Simulation summary

GFN1-xTB (tight binding) predicts that Si3Sn in P-4m2 (+0.8% biaxial strain in the (001) plane) has a lowest optical phonon at the zone centre (negative if imaginary) of 74.71 cm⁻¹. r²SCAN gives a sheet of HfSe2 a lowest optical phonon at the zone centre (negative if imaginary) of 102.6 cm⁻¹. When unstrained AlP (F-43m) is measured, the electronic permittivity is 7.54. When unstrained AlP (zincblende, F-43m) is measured, the refractive index is 3 (300 K). RPBE gives zinc-blende AlP in F-43m (+0.75% (001) biaxial strain) a lowest optical phonon at the zone centre (negative if imaginary) of 415.4 cm⁻¹, a mean electronic relative permittivity of 8.024, a long-wavelength refractive index (mean over directions) of 2.833 and a birefringence (extraordinary less ordinary index) of -0.014. PET-MAD-S 1.6 (machine-learned potential) gives Li2TiWO6 in P4/m a lowest optical phonon at the zone centre (negative if imaginary) of -234.2 cm⁻¹. PET-OMAD-S (machine-learned potential) predicts that HgPbSTe in R3m (with the lattice vectors of CdPbSTe) has a lowest optical phonon at the zone centre (negative if imaginary) of 58.43 cm⁻¹. MACE-MPA-0 (machine-learned potential) predicts that Mg2HgIn2Pb in Pm has a lowest optical phonon at the zone centre (negative if imaginary) of 16.37 cm⁻¹. SevenNet-l3i5 (machine-learned potential) gives Fe6GaSn in P-6m2 a lowest optical phonon at the zone centre (negative if imaginary) of 76.71 cm⁻¹. RPBE predicts that ZnO in F-43m (+2% (111) biaxial strain) has a lowest optical phonon at the zone centre (negative if imaginary) of 321.3 cm⁻¹.